Task: estimate the DFT-r2SCAN result for Hf₄Ir₃Au (Pm).
Answer: volume 18.3 Å3/atom

Q: What does r²SCAN+D3(BJ)-ATM give for ordered Y₃Au₂Al₀.₅Ga₀.₅ (Fmmm)?
A: The volume is 22.9 Å3/atom.

Q: What does DFT-PBEsol give for TaNb3N4 (P21/m)?
A: The volume is 10.6 Å3/atom.

Q: What does PET-OMat-S (machine-learned potential) give for GeSi₄C (Imm2) (uniaxially strained by +1.6% along [010])?
A: The volume is 17.3 Å3/atom.

Q: What does DFT-HSE06 give for RbPbP (P6₃mc)?
A: The volume is 33.5 Å3/atom.

Q: What does DFT-HSE06 give for CaCuP (Amm2)?
A: The volume is 18.8 Å3/atom.

Q: What does HSE06+D3 give for C₂Cl₄N₃P (Cmcm) (at 1.5 GPa)?
A: The volume is 18.3 Å3/atom.

Task: estimate the DFT-r2SCAN result for TiCoGa₂ (Cmcm).
Answer: volume 13.9 Å3/atom

Q: What does PET-OMat-S (machine-learned potential) give for cubic Hf3N4 (I-43d) (-2.4% uniaxial strain along [111])?
A: The volume is 10.7 Å3/atom.
In the lab, unstrained Hf3N4 (I-43d) shows a volume of 10.75 Å³/atom (diffraction).

Q: What does DFT-PBEsol give for Co₂₁Ga₂B₆ (Fm3̄m)?
A: The volume is 9.6 Å3/atom.

Task: estimate the PET-OMat-S (machine-learned potential) result for RbOsBr₆ (R3̄m) (at 1 GPa).
Answer: volume 34.9 Å3/atom

Q: What does DFT-r2SCAN give for Ga₄Al₃P₄As₃ (R3m)?
A: The volume is 21.4 Å3/atom.

Task: estimate the optB86b-vdW result for ordered AgAl₀.₅In₀.₅O₂ (P2/m).
Answer: volume 12.9 Å3/atom

Q: What does DFT-PBEsol give for Ga₄Al₄N₅As₃ (P3m1)?
A: The volume is 14.5 Å3/atom.

Task: estimate the DFT-r2SCAN result for ordered Ga₀.₄Al₀.₆P (R3m).
Answer: volume 20.4 Å3/atom

Task: estimate the PET-OMat-S (machine-learned potential) result for Zr₆Cr (R3̄).
Answer: volume 21.6 Å3/atom

Q: What does DFT-PBEsol give for Li₃LaAs₂ (P3̄m1)?
A: The volume is 18.6 Å3/atom.

Q: What does DFT-r2SCAN give for Ru₃GaGe₂ (P6₃/mmc)?
A: The volume is 16.6 Å3/atom.

Task: estimate the DFT-r2SCAN result for HfZr₄Zn (P4/mmm) (biaxial ε∥ = +0.75%, (100) plane).
Answer: volume 21.8 Å3/atom

Q: What does DFT-PBEsol give for In₂GaPAs₂ (Imm2)?
A: The volume is 25.3 Å3/atom.

Q: What does DFT-r2SCAN give for TaTi₃Bi₂P₂ (P3m1)?
A: The volume is 18.9 Å3/atom.

Q: What does r²SCAN+D3(BJ) give for Zr₃PtS₆Se₂ (P3m1)?
A: The volume is 22.7 Å3/atom.

Task: estimate the PET-MAD-S 1.6 (machine-learned potential) result for Cs₂AgAuTe₂ (P6̄m2).
Answer: volume 37.1 Å3/atom

Task: estimate the DFT-HSE06 result for YRhH₆ (R3̄m) (uniaxially strained by -3% along [0001]).
Answer: volume 8.0 Å3/atom